Formula & Space group & Functional & Remark & Static dielectric constant & experiment \\
\hline
BiMg$_2$VO$_6$ (bismuth magnesium vanadium oxide) & Pnma & revPBE & - & 12.8 & - \\
1T-ZrS$_2$ & P$\bar{3}$m1 & DFT (LDA) & - & 36.9 & static permittivity = 34.5 (CdI2 type, in the basal plane, 298 K, from oscillator fit to reflectance, infrared reflectance) \\
nantokite (CuCl) & - & r2SCAN+D3 & - & 6.6 & static permittivity = 10 (cubic, -43m, unclamped) \\
K$_2$Mo$_3$O$_{10}$ (potassium molybdenum oxide) & C2/c & revPBE & it relaxed far from the starting structure & 12.3 & static permittivity = 5.6 (ceramic, microwave frequency, sintered at 520 °C) \\
tetragonal SrWO$_4$ & - & DFT (PBE) & - & 9.6 & static permittivity = 8.1 (scheelite, ceramic, at microwave frequency) \\
Sr$_5$Nb$_4$O$_{15}$ (strontium niobium oxide) & P$\bar{3}$c1 & r2SCAN0 & - & 56.6 & static permittivity = 45.2 (powder, microwave dielectric resonator) \\
rock-salt NaI & - & r2SCANh & - & 7.0 & static permittivity = 7.28 (293 K) \\
Li$_3$BO$_3$ & P2$_1$/c & r2SCAN+D3 & - & 6.5 & static permittivity = 5 (ceramic, microwave frequency, sintered at 600 C) \\
B1 RbCl & - & DFT (PBEsol) & - & 5.4 & static permittivity = 4.95 \\
scheelite-type NaIO$_4$ & I4$_1$/a & r2SCAN+D3 & - & 8.1 & static permittivity = 6.3 (scheelite structure, polycrystal, 298 K) \\
MgGa$_2$S$_4$ (magnesium gallium sulfide) & C2/c & r2SCANh & - & 9.0 & - \\
MgTe2O5 & Pbcn & DFT (LDA) & - & 16.8 & static permittivity = 10.5 (ceramic, at 5.3 GHz) \\
YAP (YAlO$_3$) & - & DFT (PBE) & - & 18.4 & static permittivity = 16 (orthorhombic, at 1 MHz) \\
chalcopyrite CdSnP$_2$ & I$\bar{4}$2d & HSE06+D3 & - & 11.8 & static permittivity = 11.8 (chalcopyrite) \\
rock-salt AgCl & Fm-3m & DFT (PBEsol) & - & 12.4 & static permittivity = 12.3 (rock salt (B1), at 1 MHz) \\
ilmenite-type CoTiO$_3$ & - & PBE+U & - & 24.3 & static permittivity = 19.5 (ceramic, at microwave frequency) \\
Mg3(BO3)2 & Pnnm & r2SCAN+D3 & - & 7.0 & static permittivity = 7.2 (ceramic, at 16 GHz) \\
orthorhombic LaGaO$_3$ & Pnma & r2SCANh & - & 26.1 & static permittivity = 25 (orthorhombic, at 1 MHz) \\
Ba$_3$MgSb$_2$O$_9$ & P6$_3$/mmc & DFT (PBE) & - & 23.1 & static permittivity = 21.5 (ceramic, at 5.1 GHz) \\
BaNd$_2$ZnO$_5$ (barium neodymium zinc oxide) & I4/mcm & r2SCAN+D3 & - & 23.0 & static permittivity = 22.6 (ceramic, microwave frequency) \\
cubic ZnTe & - & HSE06+D3 & - & 9.5 & static permittivity = 10.1 (zincblende, single crystal, clamped) \\
YInO3 & P63cm & DFT (r2SCAN) & - & 12.6 & static permittivity = 10 (295 K, impedance spectroscopy) \\
LiMgVO$_4$ (lithium magnesium vanadium oxide) & Cmcm & r2SCAN+D3 & - & 8.7 & static permittivity = 9.1 (microwave dielectric measurement) \\
ilmenite NiTiO3 & R-3 & r2SCAN+D4, with HSE06's ε∞ & - & 18.8 & static permittivity = 17.1 (powder, impedance spectroscopy at 1 kHz) \\